Simulation summary

PET-OMAD-S (machine-learned potential) predicts that Ga<sub>5</sub>AsSb<sub>4</sub> [R3m, no. 160] has a cell volume per atom of 27.3 Å3/atom.
PET-MAD-S 1.6 (machine-learned potential) gives YSc6InN8 [Cmmm] a cell volume per atom of 11.9 Å3/atom.
r2SCAN predicts that La<sub>2</sub>Al<sub>2</sub>TeSe<sub>3</sub> [Pm, no. 6] has a cell volume per atom of 26.0 Å3/atom.
rigid-ion Morse (force field) gives barium zincate (BaZnO<sub>2</sub>) [Cmcm, no. 63] (biaxial ε<sub>∥</sub> = +3%, (010) plane) a cell volume per atom of 15.9 Å3/atom. When unstrained BaZnO2 (P3121) is measured, the volume is 17.00 Å³/atom (diffraction).